Computed values

Task: estimate the MACE-MPA-0 (machine-learned potential) result for cubic InB₃N₄ (#215) (remark: without LO-TO splitting).
Answer: highest optical phonon frequency at Γ 1005 cm⁻¹

Task: estimate the MACE-MPA-0 (machine-learned potential) result for AlB2-type NbB2 (P6/mmm) (-1% uniaxial strain along [0001]) (remark: without LO-TO splitting).
Answer: highest optical phonon frequency at Γ 748 cm⁻¹

Q: What does GGA-PBE give for TiMo2 (I4/mmm) (remark: without LO-TO splitting)?
A: The highest optical phonon frequency at Γ is 259 cm⁻¹.

Q: What does GGA-PBEsol give for omega-phase titanium (-1.5% biaxial strain in the (0001) plane) (remark: without LO-TO splitting)?
A: The highest optical phonon frequency at Γ is 227 cm⁻¹.

Q: What does LDA give for tetragonal AlIn₂P₂As (#119) (remark: without LO-TO splitting)?
A: The highest optical phonon frequency at Γ is 404 cm⁻¹.

Q: What does GGA-PBEsol give for rhombohedral ZnBeSeTe (#160) (remark: without LO-TO splitting)?
A: The highest optical phonon frequency at Γ is 516 cm⁻¹.

Task: estimate the r²SCAN result for Mo₂Zr Laves phase (remark: without LO-TO splitting).
Answer: highest optical phonon frequency at Γ 323 cm⁻¹

Q: What does GGA-PBEsol give for half-Heusler NiScSb (at 2.5 GPa) (remark: without LO-TO splitting)?
A: The highest optical phonon frequency at Γ is 257 cm⁻¹.

Task: estimate the MACE-MPA-0 (machine-learned potential) result for rhombohedral TiSiC₂ (#160) (remark: without LO-TO splitting).
Answer: highest optical phonon frequency at Γ 615 cm⁻¹

Q: What does PET-OMat-S (machine-learned potential) give for cubic strontium fluoride (#225) (-2.4% biaxial strain in the (001) plane) (remark: without LO-TO splitting)?
A: The highest optical phonon frequency at Γ is 294 cm⁻¹.
When unstrained SrF2 (fluorite, Fm-3m) is measured, the highest zone-centre phonon is 383 cm⁻¹ (300 K).

Q: What does GGA-PBEsol give for Li2AuSn (F-43m) (at 4 GPa) (remark: without LO-TO splitting)?
A: The highest optical phonon frequency at Γ is 372 cm⁻¹.

Task: estimate the PET-OMAD-S (machine-learned potential) result for C15 ScAl2 (Fd-3m) (remark: without LO-TO splitting).
Answer: highest optical phonon frequency at Γ 467 cm⁻¹

Task: estimate the GGA-PBEsol result for hexagonal WTiN₂ (#187) (on the lattice of HfWN2) (remark: without LO-TO splitting).
Answer: highest optical phonon frequency at Γ 542 cm⁻¹

Task: estimate the GGA-PBEsol result for tetragonal TlCu₂S₂ (#139) (remark: without LO-TO splitting).
Answer: highest optical phonon frequency at Γ 296 cm⁻¹

Task: estimate the GGA-PBEsol result for cubic perovskite potassium magnesium fluoride (remark: without LO-TO splitting).
Answer: highest optical phonon frequency at Γ 469 cm⁻¹
Experimentally, it has a highest zone-centre phonon of 457 cm⁻¹ (at room temperature, by far-infrared reflectivity, on a single crystal).

Q: What does PET-OMAD-S (machine-learned potential) give for trigonal GaSrGeH (#156) (remark: without LO-TO splitting)?
A: The highest optical phonon frequency at Γ is 1121 cm⁻¹.

Q: What does GGA-PBEsol give for hcp hafnium (#194) (at 6 GPa) (remark: without LO-TO splitting)?
A: The highest optical phonon frequency at Γ is 123 cm⁻¹.

Q: What does GGA-PBEsol give for wurtzite boron nitride (remark: without LO-TO splitting)?
A: The highest optical phonon frequency at Γ is 1117 cm⁻¹.
In experiments on BN (hexagonal layered (h-BN), P63/mmc), the highest zone-centre phonon is 1365 cm⁻¹ (powder, Raman spectroscopy).

Q: What does PW91 give for layered RhLiO₂ (+1.6% uniaxial strain along [11-20]) (remark: without LO-TO splitting)?
A: The highest optical phonon frequency at Γ is 485 cm⁻¹.

Task: estimate the PET-MAD-S 1.6 (machine-learned potential) result for Zr2RuN (P63/mmc) (remark: without LO-TO splitting).
Answer: highest optical phonon frequency at Γ 469 cm⁻¹

Task: estimate the GGA-PBEsol result for rock-salt RbI (Fm-3m) (at 4 GPa) (remark: without LO-TO splitting).
Answer: highest optical phonon frequency at Γ 115 cm⁻¹
As measured, RbI (Fm-3m) has a highest zone-centre phonon of 76 cm⁻¹ (film, far-infrared transmission).

Q: What does PET-MAD-S 1.6 (machine-learned potential) give for hexagonal WTa₂N₃ (#187) (remark: without LO-TO splitting)?
A: The highest optical phonon frequency at Γ is 520 cm⁻¹.

Task: estimate the r²SCAN result for trigonal InAg (#164) (remark: without LO-TO splitting).
Answer: highest optical phonon frequency at Γ 152 cm⁻¹

Task: estimate the GGA-PBEsol result for tetragonal ZnMgTe₂ (#115) (remark: without LO-TO splitting).
Answer: highest optical phonon frequency at Γ 276 cm⁻¹